Simulation summary

We ran DFT-HSE06 on Na2Li2CaP2 (space group R-3m, #166) and found that its calculated direct gap Eg,dir is 2.124 eV.
We ran DFT-HSE06 on BaSb2O6 (space group P4/mmm) (remark: doubtful) and found that its calculated direct gap Eg,dir is 1.230 eV.
When unstrained InSe (rhombohedral, R3m) is measured, the smallest direct gap is 1.35 eV. When γ-indium monoselenide (space group R3m, #160) (-3% [1-100] uniaxial strain) is calculated with DD-RSH-CAM, the calculated direct gap Eg,dir is 1.689 eV.
When Zn4STe3 (space group Amm2) is calculated with DFT-r2SCAN, the calculated direct gap Eg,dir is 0.966 eV.
When PbZn4Se2Te3 (space group R3m) (on the lattice of CdZn4Se2Te3) is calculated with DFT-HSE06, the calculated direct gap Eg,dir is 1.770 eV.
In experiments on unstrained Ca2SnO4 (Pbam), the band gap is 5.05 eV. When calcium orthostannate (Ca2SnO4) (space group Pbam, #55) (biaxially strained by +3% in the (001) plane) is calculated with WC, the calculated direct gap Eg,dir is 2.797 eV.
When SrMg2P2O8 (space group R-3, #148) is calculated with DD-r2SCANH, the calculated direct gap Eg,dir is 9.722 eV.
We ran r2SCAN0 on lithium zinc phosphide (LiZnP) (space group P4/nmm, #129) and found that its calculated direct gap Eg,dir is 3.015 eV.
We ran DD-RSH-CAM on ScIn2N3 (space group P3m1, #156) and found that its calculated direct gap Eg,dir is 1.585 eV.
When Ti2Ru3Sn (space group P-3m1) is calculated with HISS+SOC, the calculated direct gap Eg,dir is 1.781 eV.
As measured, BiTaO4 (P-1) has a band gap of 2.77 eV (powder, UV-visible diffuse reflectance). When bismuth tantalate (BiTaO4) (space group Cmc21, #36) is calculated with HISS, the calculated direct gap Eg,dir is 5.015 eV.
We ran r2SCAN+D4 on Ga4AlBN6 (space group R3, #146) (pressure: 4 GPa) and found that its calculated direct gap Eg,dir is 3.390 eV.
As measured, CuBS2 (I-42d) has a band gap of 3.61 eV (powder, UV-Vis diffuse reflectance). We ran evGW0@PBEsol on CuBS2 (space group P21) and found that its calculated direct gap Eg,dir is 1.657 eV.
We ran QSGW on BeCdO2 (space group I-42d, #122) and found that its calculated direct gap Eg,dir is 4.124 eV.
When GeSi3 (space group P-4m2, #115) (pressure: 1 GPa) is calculated with GFN1-xTB (tight binding) (remark: doubtful: the gap is so narrow that the bands may be crossed or inverted), the calculated direct gap Eg,dir is 0.362 eV.
We ran DFT-r2SCAN on Hf2SnPtS8 (space group C2/m, #12) and found that its calculated direct gap Eg,dir is 1.035 eV.
We ran DFT-r2SCAN on Ge3Si5 (space group R3m, #160) (uniaxial [0001] strain of +1.6%, laterally clamped) and found that its calculated direct gap Eg,dir is 1.107 eV.
When As4SiS8 (space group F-43m, #216) (pressure: 2 GPa) is calculated with DFT-HSE06, the calculated direct gap Eg,dir is 2.384 eV.
When K2PbSe2O8 (space group R-3m, #166) (-2.4% biaxial (11-20) strain at constant perpendicular cell length) is calculated with TPSSh, the calculated direct gap Eg,dir is 5.301 eV.
When MoSTe (space group R3m, #160) (biaxially strained by +1% in the (0001) plane) is calculated with evGW0@r2SCAN, the calculated direct gap Eg,dir is 1.780 eV.
We ran DFT-HSE06 on CaSbO2Cl (space group P21/m, #11) (biaxially strained by -1% in the (001) plane) and found that its calculated direct gap Eg,dir is 4.921 eV.
In experiments on Li3Sb (Fm-3m), the smallest direct gap is 3.1 eV (film, optical). We ran DFT (LDA) on Li3Sb (space group Pm-3n) and found that its calculated direct gap Eg,dir is 0.413 eV.
When MgGe2S2Se (space group I4/mmm, #139) is calculated with DFT-HSE06, the calculated direct gap Eg,dir is 0.879 eV and the median photon energy of the optical transitions is 2.965 eV.
When cesium lead bromide (CsPbBr3) (space group Cmcm, #63) (biaxially strained by +1.2% in the (010) plane) is calculated with HISS+SOC, the calculated direct gap Eg,dir is 3.072 eV.
When gallium tantalate (GaTaO4) (space group F-43m, #216) is calculated with WC, the calculated direct gap Eg,dir is 5.227 eV.
When Sr2Ag2HfSe5 (space group C2/m, #12) is calculated with DFT-HSE06, the calculated direct gap Eg,dir is 1.353 eV and the directionally averaged hole effective mass (harmonic mean) is 0.381 m₀.
When BaHOBr (space group P63mc) is calculated with PBEsol+D3(BJ), the calculated direct gap Eg,dir is 4.399 eV.
Experiment gives MgSiN2 (Pna21) a smallest direct gap of 6.35 eV (film, optical transmittance). When magnesium silicon nitride (MgSiN2) (space group Cm, #8) is calculated with DFT-HSE06, the calculated direct gap Eg,dir is 3.817 eV.
We ran DD-PBE0 on MgCd7SSe7 (space group P3m1) and found that its calculated direct gap Eg,dir is 1.794 eV.
When SrW2O6 (space group C2/m) (-1% biaxial strain in the (001) plane) is calculated with rMS-RPBEl, the calculated direct gap Eg,dir is 1.486 eV.
We ran N12-SX on GaBrCl2 (space group P1, #1) (in the unit cell of InBrCl2) and found that its calculated direct gap Eg,dir is 3.921 eV.
We ran B3LYP on tetragonal silicon disulfide (space group I-42d, #122) and found that its calculated direct gap Eg,dir is 4.826 eV.